At the DFT-PBEsol level, r-TiAl$_{2}$ (at 10 gigapascals) shows a volume of 14.4 Å³/atom. In the lab, TiAl2 (Cmmm) at ambient pressure shows a volume of 16.09 Å³/atom (diffraction).

At the r2SCANh level, ilmenite-type ZnTiO3 in R-3 shows a volume of 10.3 Å³/atom.

At the DFT-PBEsol level, triclinic Ag$_{4}$TeSe$_{2}$ in P1 (uniaxial [100] strain of +1%) shows a volume of 22.2 Å³/atom.

According to DFT-r2SCAN, tetragonal AuCu$_{2}$GaS$_{4}$ in I$\bar{4}$2m has a volume of 19.1 Å³/atom.

At the DFT-r2SCAN level, tetragonal Ta$_{6}$ON$_{5}$ in I4/mmm shows a volume of 12.6 Å³/atom.

According to PET-OMat-S (machine-learned potential), MgYPd4SnPb in C2/m (at 20 GPa) has a volume of 16.5 Å³/atom.

At the r2SCAN+D3(BJ)-ATM+SOC level, trigonal AgAuCu$_{3}$In in P$\bar{3}$m1 (ordered P$\bar{3}$m1 structure with 0% unlike-atom pairs) shows a volume of 14.8 Å³/atom.

According to PET-MAD-S 1.6 (machine-learned potential), CdS in R3m (at 1.5 GPa) has a volume of 24.8 Å³/atom. As measured, CdS (F-43m) at ambient pressure has a volume of 24.81 Å³/atom (diffraction).

According to r2SCAN+SOC, ZrPd5Ga in P4/mmm (+2% uniaxial strain along [001]) has a volume of 16.2 Å³/atom.

At the r2SCAN+D3(BJ) level, Ti2Se3Te in P-6m2 (+2.4% uniaxial strain along [0001]) shows a volume of 23.8 Å³/atom.

At the SCAN level, hexagonal SnGe in P6$_{3}$mc shows a volume of 28.8 Å³/atom.

According to DFT (LDA), orthorhombic C$_{5}$H$_{3}$I$_{2}$N in Fmm2 (at 1 gigapascals) has a volume of 13.9 Å³/atom. Experiment gives C5H3I2N (Fmm2) at ambient pressure a volume of 16.30 Å³/atom (148 K, diffraction).